DFT results

At the r2SCAN, without spin-orbit coupling, averaged at 300 K, over all directions level, monoclinic Cd₂Ge₂AsP₃ (C2) shows an avg. m_h* of 0.30 m_0. According to r2SCAN+rVV10, the (211) surface of cubic intermetallic Nb₃Au (Pm3̄n) has a specific surface energy of 2.55 J/m². At the r²SCAN level, the (311) surface of orthorhombic intermetallic ReOs (Pmma) shows a work function Φ of 4.57 eV. According to r²SCAN, an isolated Cu solute atom in AlB2-type TaB₂ has an enthalpy of solution of Cu of 0.50 eV, a ΔH_sol(Cu) at saturation of 0.50 eV, a lattice volume change per dissolved copper atom of 7.6 Å^3 and an excess of the dissolution enthalpy at saturation over its element-referenced value of 0.00 eV. According to r2SCAN+rVV10, the (211) surface of cubic Ba₄Hf₃TiO₁₂ (barium hafnium titanium oxide) (Im3̄m) has a specific surface energy of 1.65 J/m². At the r2SCAN+rVV10, against HSE06's band edges level, a germanium substitutional on sulfur in monoclinic HgCd₂S₃ (mercury cadmium sulfide) (Cc) shows a donor level below the CBM of 0.51 eV, an acceptor ionisation energy (E_A − E_V) of 1.24 eV, a deepest defect level measured from the nearest band edge of 0.51 eV, a defect luminescence band maximum of 0.00 eV and a classical carrier capture barrier ΔE_b of 0.01 eV. At the RPA, on RPBE's structures level, the (111) surface of Cu3SbSe4 (P-43m) (sites: 1) shows a H adsorption energy (RPA) of -0.47 eV. According to r²SCAN, the (202̄1) surface of ReB2-type MnB₂ (P6₃/mmc) has a work function Φ of 4.40 eV. When MnB2 (P6/mmm) is measured, the work function is 4.13 eV (298 K). According to r²SCAN, the (112) surface of tetragonal YCu₄Si₃ (yttrium copper silicide) (P4/mmm) has a specific surface energy of 1.41 J/m². At the r²SCAN level, Sc4HgS2 (Cmcm) shows a theoretical density of 5.22 g/cm³, an energy above the convex hull of competing phases of 2 meV atom⁻¹, an atomisation energy per atom of 4.62 eV/atom and a DOS at E_F of 0.63 per eV per atom. According to RPBE, the (112) surface of orthorhombic intermetallic Ta₂Ni₃Ru₃ (Pmmm) has an E_ad of H using RPBE of -0.76 eV. At the r²SCAN level, the (010) surface of orthorhombic intermetallic SrPdCd₂ (Cmcm) shows a work function Φ of 2.65 eV. At the the study of a defect (r2SCAN+rVV10, against HSE06's band edges) level, an aluminum substitutional on carbon in monoclinic C₆O₂F₄ (P2₁/c) shows a mid-gap defect formation energy in the most favourable chemical-potential limit of 4.69 eV. At the r²SCAN level, monoclinic NaBrO₂ (P2₁/c) shows a theoretical density of 3.33 g/cm³, an energy above the convex hull of competing phases of 323 meV atom⁻¹ and an atomisation energy per atom of 2.60 eV/atom. At the r2SCAN+rVV10 level, triclinic ZrZn₁₅Sn₁₆Sb₁₆P₁₆ (P1) (remark: the magnetic order is undecided) shows a total magnetic moment per atom of 0.00 Bohr magnetons per atom. According to r²SCAN, the neutral carbon vacancy in rhombohedral HfNb₃C₄ (hafnium niobium carbide) (R3̄m) has a vacancy-induced change in total magnetic moment of 0.00 μB. According to HSE, cubic AcSb (actinium antimonide) (Fm3̄m) has a calculated minimum direct band gap of 0.63 eV. At the r²SCAN level, the (21̄1̄3) surface of rhombohedral Ti₈Sb (titanium antimonide) (R3̄) shows a work function Φ of 3.91 eV. At the r²SCAN level, the (001) surface of tetragonal intermetallic Zr₃Cd₄ (I4/mmm) shows a specific surface energy of 0.93 J/m². At the r²SCAN level, AgAu3S2 (R-3m) shows an elastic shear modulus of 4 GPa and an E of 12 GPa. According to r2SCAN+rVV10, tetragonal Cu₂CdSiSe₄ (I4̄2m) has a bulk modulus of 71 GPa. According to r²SCAN, carbon at an interstitial site in hexagonal intermetallic Cu₂ZrSn (P6₃/mmc) has an E_bind (single C interstitial) of -1.29 eV, a relaxation volume of one C interstitial of 15.9 Å^3 and a net cell magnetic moment change ΔM for one added C atom of 0.00 μB. At the HSE06+D3 level, rhombohedral Bi₂S₃ (bismuth sulfide) (R3̄m) shows a volume of 24.8 Å³/atom. Measurements on Bi2S3 (Pnma) find a volume of 24.91 Å³/atom (diffraction). At the r2SCAN (on a learned potential's structures, which DFT didn't relax again where its forces were small, with any size correction from that potential's own relaxations) level, triclinic Ca₂AlTiSi₂O₉F (P1) shows an activation barrier for interstitial hydrogen migration in three dimensions of 0.717 eV. According to G₀W₀@r2SCAN (with r2SCAN's spin-orbit coupling added), tetragonal MgZn₃Te₄ (magnesium zinc telluride) (I4̄2m) has a calculated direct QP gap (G₀W₀+SOC) of 2.57 eV and a calculated energy difference between the lowest direct and fundamental quasiparticle gaps (G₀W₀ including spin–orbit coupling) of 0.00 eV. At the r²SCAN level, Heusler Fe₂VSi shows an elastic shear modulus of 131 GPa and an E of 325 GPa. At the r²SCAN level, the (0001) surface of Ni3Sn-type ZrNi₃ (no spin) shows a work function Φ of 4.61 eV. At the HSE level, the neutral oxygen vacancy in LiNbO3-type ZnTiO₃ (R3c) (O-rich) shows a formation enthalpy of 5.20 eV. At the r²SCAN level, the (213̄0) surface of D019 Fe₃Ge (P6₃/mmc) shows a work function Φ of 4.35 eV. According to an estimate of Ce³⁺'s light (PBEsol ΔSCF and a learned potential's force constants, scaled to measurement), CsGdMgS3 (Cmcm) has an estimated photon energy of 5d → 4f emission from trivalent cerium of 2.76 eV. At the r²SCAN level, a dilute Pb solute in Y2CuGe3 (Fmmm) shows an enthalpy of solution of Pb of 1.46 eV, a ΔH_sol(Pb) at saturation of 1.46 eV and a lattice volume change per dissolved lead atom of 8.8 Å^3. At the r2SCAN+rVV10 level, the (110) surface of Ga2MoO6 (P42/mnm) shows a semi-local DFT electron affinity (EA) of 6.82 eV and a semilocal IP of 7.82 eV.